Computed values

MACE-MPA-0 (machine-learned potential) predicts that rhombohedral potassium azide (space group R-3m) (remark: without LO-TO splitting) has a maximum zone-center phonon frequency (no LO-TO splitting) of 2197 cm⁻¹. As measured, KN3 (I4/mcm) has a highest zone-centre phonon of 2030 cm⁻¹ (powder, IR spectroscopy).
PBEsol predicts that hexagonal niobium iron arsenide (NbFeAs) (space group P-62m) (remark: not the ground state; without LO-TO splitting) has a maximum zone-center phonon frequency (no LO-TO splitting) of 302 cm⁻¹.
PET-OMat-S (machine-learned potential) gives trigonal cobalt platinum palladium silicide (CoPtPd2Si5) (space group P3m1) (remark: without LO-TO splitting) a maximum zone-center phonon frequency (no LO-TO splitting) of 395 cm⁻¹.
MACE-MPA-0 (machine-learned potential) predicts that orthorhombic Sr-Mg-Li compound SrMg2Li6 (space group Immm) (remark: without LO-TO splitting) has a maximum zone-center phonon frequency (no LO-TO splitting) of 358 cm⁻¹.
rigid-ion Morse (force field) gives tetragonal barium zinc oxide (Ba4ZnO5) (space group I4) (remark: doubtful: it relaxed to a cell whose proportions differ from the given one's by over 8%; without LO-TO splitting) a maximum zone-center phonon frequency (no LO-TO splitting) of 473 cm⁻¹.
PET-OMat-S (machine-learned potential) predicts that tetragonal Fe-Rh compound FeRh7 (space group I4/mmm) (remark: without LO-TO splitting) has a maximum zone-center phonon frequency (no LO-TO splitting) of 227 cm⁻¹.
SevenNet-0+D3(BJ) (machine-learned potential) predicts that monoclinic potassium mercury chloride (K2HgCl4) (space group C2/m) (remark: doubtful: it relaxed to a cell whose proportions differ from the given one's by over 8%; without LO-TO splitting) has a maximum zone-center phonon frequency (no LO-TO splitting) of 234 cm⁻¹.
MACE-MPA-0 (machine-learned potential) gives orthorhombic lanthanum tungsten oxide (LaWO4) (space group Cmmm) (remark: without LO-TO splitting) a maximum zone-center phonon frequency (no LO-TO splitting) of 781 cm⁻¹.